First-principles data

HfS2Se2Sn [P2/m], isolated sheet, 1-layer
functional: MACE-MPA-0+D3(BJ) (machine-learned potential)
cleavage energy E_cl: 0.41 J/m^2

titanium oxide (TiO2), film, in (101) orientation,, around 10 angstroms thick, outermost oxygen swapped out for selenium
functional: LAK
VBM depth below vacuum: 6.74 eV

CN3Ti8 (100) [Cmmm], film thickness 3.5 Å
functional: DFT-r2SCAN
near-Fermi-level density of states (DOS, window half-width ≈ 0.2 eV): 0.971 states/eV per atom

B3N2P [R32], nitrogen-site silicon (site 2 of 2), site fraction 1/12
functional: PBE+D3
remark: doubtful
cell spin magnetic moment: 0.483 μ_B
largest single-site spin moment (m_max): 0.085 μ_B

intermetallic AuCuSn2 (010) [Imm2], film thickness 16.0 Å
functional: DFT-PBE
work function φ: 4.42 eV

ClCsO3 (100) [Pmn2_1], film thickness 6.6 Å
functional: HSE06@PBE
calculated band gap: 6.54 eV

ordered SnS0.75Se0.25 [Pm]
functional: rev-vdW-DF2
unit cell dimension a: 4.375 Å
unit-cell edge length b: 4.067 Å
unit cell dimension c: 11.42 Å
ρ: 5.313 g/cm³
mean nearest-neighbor separation: 2.671 Å
conventional unit cell angle β: 90.12 degrees

ordered Si1.5Ge0.5C (100) [C2], film thickness 9.9 Å
functional: DFT-PBEsol
mean nearest-neighbor separation: 1.953 Å
film thickness t from the outermost nuclear positions: 9.665 Å
minimum interatomic distance: 1.791 Å

tetragonal WSi2 [I4/mmm], As substituting for Si, 1 in 18
functional: DFT-PBE
near-Fermi-level density of states (DOS, window half-width ≈ 0.4 eV): 0.163 states/eV per atom

graphite (C) [P63/mmc], sheet, 4 layers
functional: vdW-DF-cx
remark: doubtful
work function φ: 4.61 eV
experimental value: C (graphene, P63/mmc): work function 4.34 eV (monolayer, film)

Al2CO (11-20) [P-6m2], film thickness 5.2 Å
functional: DFT-PBEsol
CBM depth below vacuum: 3.11 eV

C15b Laves phase Cu4MgSn, tin-site antimony, site fraction 1/4
functional: PET-OMAD-S (machine-learned potential)
substitution energy E_sub: 0.31 eV